DFT results

[r2SCAN meta-GGA] Al2 Au5 Ca2 in P4/mmm: volume = 20 Å³ per atom
[r2SCAN meta-GGA] K1 Li1 O6 P2 in C2/c: volume = 14 Å³ per atom [lab value: volume 14.09 Å³/atom (diffraction)]
[r²SCAN+rVV10] B18 H16 S2 in P2₁/c: volume = 10 Å³ per atom [lab value: volume 10.87 Å³/atom (diffraction)]
[r²SCAN+rVV10] C₇H₁₃N₅ in P1̄: volume = 8 Å³ per atom